First-principles data

compound & space group & system & expt. & method & remark & result \\
\hline
AgNiIn$_3$ & #156 & - & - & PET-OMat-S (machine-learned potential) & - & formation energy -0.06 eV per atom \\
ZrNiZnAl & #187 & - & - & BLYP & doubtful: it includes the strain energy of another functional's geometry & formation energy -0.44 eV per atom \\
HfPtS$_4$ & #164 & - & - & rVV10 & without LO-TO splitting & highest zone-center phonon 323 cm⁻¹ \\
TiAuZnIn & F-43m & - & - & PBEsol & - & formation energy -0.16 eV per atom \\
Zr$_3$SiO & #63 & - & - & HSE12 & - & density of states within about 0.2 eV of the Fermi level 0.228 states/eV per atom \\
TaAl & P63/mmc & - & - & PET-OMAD-S (machine-learned potential) & without LO-TO splitting & highest zone-center phonon 354 cm⁻¹ \\
Fe$_3$N$_2$ & #139 & uniaxial [100] strain of +0.75% & - & PBEsol+SOC & not the ground state & density of states within about 0.4 eV of the Fermi level 1.170 states/eV per atom; largest spin moment on one atom 2.543 μB; largest orbital moment on one atom, in size 0.068 μB \\
ZnSc4P4S & R3m & - & - & vdW-DF2 & - & hole mass (harmonic mean over directions) 2.640 m_e \\
Ga3P2Sb & Cm & - & Ga3P2Sb (alloy, F-43m): band gap = 1.65 eV (film) & HISS & - & theoretical band gap 1.05 eV \\
Nb$_3$W$_2$Mo$_4$ & #164 & - & - & PBEsol & - & bulk modulus 258 GPa \\
HfV$_3$C$_4$ & #221 & - & - & RPA@r2SCAN & - & energy of mixing from HfC and VC in the Fm-3m structure 125.4 meV/atom \\
ScAgCuIn & F-43m & -1% biaxial strain in the (001) plane & - & PBEsol & - & density of states within about 0.2 eV of the Fermi level 0.378 states/eV per atom; mean Fermi velocity 5.943 10⁵ m/s; energy relative to the unstrained cell 0.981 meV/atom; mean in-plane stress, positive in tension -0.815 GPa \\
MgCd3Zn3Se7 & R3m & - & - & r2SCAN & - & theoretical band gap 1.35 eV \\
SnGe$_5$S$_2$Te$_4$ & #8 & uniaxial [100] strain of +1% & - & TASK & - & theoretical band gap 0.77 eV \\
Li$_2$PbGeSe$_4$ & #121 & - & - & mBJ & - & theoretical smallest direct gap 2.336 eV \\
TiCo2Pt & Cmmm & - & - & r2SCAN & doubtful & lattice constant a 5.218 Å; lattice constant b 5.221 Å; lattice constant c 3.790 Å; density 11.61 g/cm³; mean distance to the nearest neighbour 2.609 Å; mean distance from Pt to its 12 nearest neighbours 2.633 Å \\
NaZnAsO$_4$ & #82 & - & - & HSE06 & - & density 3.536 g/cm³; mean distance to the nearest neighbour 1.826 Å; lattice constant a 5.246 Å; lattice constant c 7.755 Å; mean distance from the Zn site to its 4 nearest neighbours 1.972 Å \\
2H delafossite CuAlO$_2$ & - & - & - & LDA+U & - & theoretical band gap 2.27 eV \\
La$_3$As$_2$Sb & #164 & - & - & PBEsol & - & formation energy -1.43 eV per atom \\
InS & #166 & - & InS (Pnnm): highest zone-centre phonon = 317.6 cm⁻¹ (single crystal, 300 K, Raman scattering) & LDA & without LO-TO splitting & highest zone-center phonon 301 cm⁻¹ \\
ZnInGaSe$_3$Te & #1 & - & - & r2SCAN & - & volume 27.8 Å³ per atom \\
Ca$_2$Pt$_3$Ag & #166 & - & - & r2SCAN & - & density of states within about 0.2 eV of the Fermi level 0.517 states/eV per atom; Drude plasma energy (mean over directions) 4.458 eV; Drude plasma energy (in the basal plane) 4.630 eV; Drude plasma energy (along c) 4.092 eV; resistivity times mean free path, ρλ (mean over directions) 14.98 10⁻¹⁶ Ω m²; resistivity times mean free path, ρλ (in the basal plane) 14.24 10⁻¹⁶ Ω m² \\
two-layer pseudowollastonite (CaSiO$_3$) & - & (001) in-plane biaxial strain of +1% & - & r2SCAN & without LO-TO splitting & highest zone-center phonon 1169 cm⁻¹ \\
AlB2-type ScZn$_2$ & - & - & - & OFR2 & - & formation energy -0.40 eV per atom \\